Computed values

With HSE06, we obtain for a substitutional chlorine impurity at the sulfur site (Cl_S) in K2CuVS4 (Fddd) (sublattice concentration 1/16) a computed maximum bandgap in the neighbourhood of the Fermi energy of 2.115 eV, a computed occupied-unoccupied gap of 2.115 eV, a net magnetic moment of the simulation cell (spin only) of 1 μB and a maximum local spin moment of 0.958 μB.
Calculations on Rb2PdP2 (Cmcm) with SCAN+rVV10 yield a computed maximum bandgap in the neighbourhood of the Fermi energy of 1.303 eV and a computed occupied-unoccupied gap of 1.303 eV.
Calculations on a neutral He interstitial in LaCoPoO6 (P312) (27-atom cell) with HSE06 yield a computed maximum bandgap in the neighbourhood of the Fermi energy of 2.772 eV and a computed occupied-unoccupied gap of 2.772 eV.
With HSE06, we obtain for a neutral tungsten-site vacancy (V_W) in double perovskite Ca2CoWO6 (periodic cell with 40 atoms) a computed maximum bandgap in the neighbourhood of the Fermi energy of 1.708 eV, a computed occupied-unoccupied gap of 1.708 eV, a net magnetic moment of the simulation cell (spin only) of 14 μB and a maximum local spin moment of 3.014 μB.
With PBEsol0, we obtain for stannite Cu2CdSnSe4 (I-42m) (remark: doubtful: differences from other cells or methods may come from unequal k-meshes, smearings or other settings) a computed maximum bandgap in the neighbourhood of the Fermi energy of 1.388 eV and a computed occupied-unoccupied gap of 1.388 eV. Experimentally, it has a band gap of 0.89 eV.
Calculations on a neutral titanium self-interstitial (Ti_i) in YTiSi2O7 (C2) (periodic cell with 33 atoms) with HSE06 yield a computed maximum bandgap in the neighbourhood of the Fermi energy of 3.569 eV, a computed occupied-unoccupied gap of 0.132 eV, a net magnetic moment of the simulation cell (spin only) of 5 μB and a maximum local spin moment of 1.166 μB.
With WC, we obtain for a neutral indium-on-phosphorus antisite defect (In_P) (site 1 of 4) in ordered In0.25Al0.75P (Pm) (periodic cell with 32 atoms) a computed maximum bandgap in the neighbourhood of the Fermi energy of 0.508 eV and a computed occupied-unoccupied gap of 0.000 eV.
Calculations on ScIn5CN5 (P1) (far pair) with PBEsol0 (remark: doubtful: the moment doesn't fit the electron count, so bands are partly filled on this k-mesh) yield a computed maximum bandgap in the neighbourhood of the Fermi energy of 0.407 eV, a computed occupied-unoccupied gap of 0.000 eV, a net magnetic moment of the simulation cell (spin only) of 1.5 μB and a maximum local spin moment of 0.604 μB.
Calculations on a neutral selenium-site vacancy (V_Se) (site 1 of 4) in CdZn4Se4Te (Cm) (periodic cell with 30 atoms) with HSE12 yield a computed maximum bandgap in the neighbourhood of the Fermi energy of 0.760 eV, a computed occupied-unoccupied gap of 0.760 eV, a net magnetic moment of the simulation cell (spin only) of 0.000 μB and a maximum local spin moment of 0.000 μB.
Calculations on InGa3Al2As6 (Pm) with HISS yield a computed maximum bandgap in the neighbourhood of the Fermi energy of 1.692 eV and a computed occupied-unoccupied gap of 1.692 eV.
Calculations on a substitutional arsenic impurity at the niobium site (As_Nb) in M-YNbO4 (sublattice concentration 1/4) with HSE06 yield a computed maximum bandgap in the neighbourhood of the Fermi energy of 5.638 eV and a computed occupied-unoccupied gap of 5.638 eV. Measurements on undoped YNbO4 (monoclinic fergusonite, C2/c) find a band gap of 4.56 eV (powder, 300 K, diffuse reflectance).
Calculations on a substitutional magnesium impurity at the molybdenum site (Mg_Mo) in scheelite-type SrMoO4 (sublattice concentration 1/4) with CAM-B3LYP (remark: doubtful) yield a computed maximum bandgap in the neighbourhood of the Fermi energy of 6.248 eV.
Calculations on a substitutional antimony impurity at the arsenic site (Sb_As) (site 1 of 2) in In6GaP5As2 (Cm) (sublattice concentration 1/6) with B1WC yield a computed maximum bandgap in the neighbourhood of the Fermi energy of 0.563 eV and a computed occupied-unoccupied gap of 0.563 eV.
Calculations on As substituting for Bi in Bi2Ge3O9 (P63/m) (1 in 4) with HSE06+D3(BJ) yield a computed maximum bandgap in the neighbourhood of the Fermi energy of 4.804 eV and a computed occupied-unoccupied gap of 4.804 eV.
With DD-RSH-CAM, we obtain for a neutral strontium-site vacancy (V_Sr) (site 1 of 2) in NaSr2InBr6 (R3) (periodic cell with 30 atoms) a computed maximum bandgap in the neighbourhood of the Fermi energy of 4.042 eV and a computed occupied-unoccupied gap of 4.042 eV.
With PBEsol0, we obtain for KCd2F5 (Immm) a computed maximum bandgap in the neighbourhood of the Fermi energy of 6.166 eV and a computed occupied-unoccupied gap of 6.166 eV.
Calculations on Pb4Sn3S5Se2 (Cm) with HSE06 yield a computed maximum bandgap in the neighbourhood of the Fermi energy of 0.283 eV and a computed occupied-unoccupied gap of 0.283 eV.
Calculations on a substitutional germanium impurity at the arsenic site (Ge_As) (site 1 of 3) in Ga7BAs4Sb4 (Amm2) (Ge doping level: 25%) with HSE06 yield a computed maximum bandgap in the neighbourhood of the Fermi energy of 0.506 eV and a computed occupied-unoccupied gap of 0.000 eV.
With PBEsol, we obtain for Cd8Zn6SeS13 (C2) a computed maximum bandgap in the neighbourhood of the Fermi energy of 1.197 eV and a computed occupied-unoccupied gap of 1.197 eV.
With HSE06, we obtain for a substitutional silicon impurity at the gallium site (Si_Ga) (site 2 of 2) in In2Ga2P3Sb (P1) (sublattice concentration 1/8) a computed maximum bandgap in the neighbourhood of the Fermi energy of 0.565 eV and a computed occupied-unoccupied gap of 0.000 eV.
Calculations on Ag2In2S3Se (C2) with N12-SX yield a computed maximum bandgap in the neighbourhood of the Fermi energy of 1.350 eV and a computed occupied-unoccupied gap of 1.350 eV.
With HSE06, we obtain for anticotunnite Li2O a computed maximum bandgap in the neighbourhood of the Fermi energy of 7.407 eV and a computed occupied-unoccupied gap of 7.407 eV. In experiments on Li2O (Fm-3m), the band gap is 8.0 eV.
With HSE06+D3(BJ), we obtain for a neutral tungsten-site vacancy (V_W) (site 4 of 4) in ordered W0.8Mo0.2S2 (R3m) (periodic cell with 45 atoms) a computed maximum bandgap in the neighbourhood of the Fermi energy of 0.423 eV and a computed occupied-unoccupied gap of 0.423 eV.
Calculations on a neutral oxygen-site vacancy (V_O) in K2MgC2O6 (R-3m) (periodic cell with 44 atoms) with HLE17 yield a computed maximum bandgap in the neighbourhood of the Fermi energy of 3.363 eV and a computed occupied-unoccupied gap of 3.363 eV.